Crystal & Space group & Case & experiment & Method & Remark & Result \\
\hline
Na$_2$HI & #123 & - & - & PET-OMAD-S (machine-learned potential) & doubtful: the cell and its end members may not have kept one structure & energy relative to the composition-weighted average of NaI and NaH in their Fm$\bar{3}$m forms 177.5 meV atom⁻¹ \\
platinum (Pt) & - & under an applied pressure of 6 GPa & Pt (Fm-3m) at ambient pressure: plasma energy = 5.15 eV (Drude fit by eye to infrared optical constants) & DFT-LDA & - & density of electronic states g(E) within roughly 0.2 eV on either side of the Fermi level 1.746 states/eV per atom; ⟨v$_F$⟩ 4.475 10⁵ m/s; directionally averaged bare plasma frequency 9.093 eV; orientation-averaged ρλ product 3.384 10⁻¹⁶ Ω m² \\
Pt$_2$In$_3$ & #164 & - & - & r2SCAN meta-GGA & - & phonon resistivity ρ$_{ph}$ perpendicular to c at T = 300 K 7.804 μΩ-cm; phonon resistivity ρ$_{ph}$ parallel to c at T = 300 K 14.51 μΩ-cm; λ$_{ep}$ 0.223; conduction-electron mean free path at 300 K 20.68 nm \\
WTiC$_2$ & #187 & using the WMoC$_2$ cell parameters & - & DFT (PBEsol) & - & intrinsic resistivity at 300 K 61.7 μΩ-cm \\
YRu$_2$Si$_2$ & #139 & - & - & PET-OMAD-S (machine-learned potential) & - & bulk modulus B 148 GPa \\
NiRhAl$_2$ & #123 & - & - & r2SCAN meta-GGA & without LO-TO splitting & highest-frequency Γ mode without LO–TO splitting 408 cm^-1 \\
RbBiS$_2$ & #166 & - & - & DFT (PBEsol) & - & formation energy per atom -0.81 eV/atom \\
ZrWAl6 & P4/mmm & - & - & r2SCAN meta-GGA & without LO-TO splitting & highest-frequency Γ mode without LO–TO splitting 374 cm^-1 \\
cubic lithium sulphide & - & under an applied pressure of 20 GPa & - & DFT (PBEsol) & - & calculated energy gap 2.86 eV \\
hafnium orthosilicate (HfSiO$_4$) & #141 & under an applied pressure of 3 GPa & - & DFT (PBEsol) & - & (V − V$_0$)/V$_0$ -1.262 % \\
rock-salt lanthanum monotelluride & #225 & - & resistivity = 50 μΩ cm (NaCl type) & r2SCAN meta-GGA & - & intrinsic resistivity at 300 K 30.3 μΩ-cm \\
HfNbC2 & I41/amd & - & - & r2SCAN meta-GGA & without LO-TO splitting & highest-frequency Γ mode without LO–TO splitting 616 cm^-1 \\
2H-SiC & P63mc & -1% biaxial strain in the (10-10) plane & unstrained SiC (2H, P63mc): band gap = 3.33 eV (indirect, exciton gap) & HSE06@PBE & - & calculated energy gap 3.17 eV \\
antifluorite potassium telluride & - & +1% uniaxial strain parallel to [001] & - & HSE06@PBE & - & calculated direct gap E$_g$,dir 2.884 eV \\
ordered Sn$_{0.25}$Si$_{0.75}$ & #115 & (001) biaxial strain, ε = +1.5% & - & r2SCAN meta-GGA & - & out-of-plane strain normal to (001) -1.175 % \\
rock-salt RbF & Fm-3m & - & shear modulus = 13 GPa (rocksalt), Young's modulus = 33.35 GPa (NaCl structure, polycrystal, 298 K, Voigt-Reuss-Hill average of single-crystal constants, from single-crystal elastic constants), C11 = 57 GPa (rock salt, single crystal), C12 = 14 GPa (NaCl type, single crystal, 298 K), C44 = 9.3 GPa (295 K), Poisson's ratio = 0.303 (rock salt, single crystal, 300 K, Hill average from single-crystal constants, ultrasonic pulse) & DFT (PBE) & - & G$_{VRH}$ 13.33 GPa; aggregate Young's modulus Y (VRH) 34.01 GPa; C$_{11}$ 50.53 GPa; C$_{12}$ 12.61 GPa; C$_{44}$ 10.50 GPa; ν (Hill average) 0.276 \\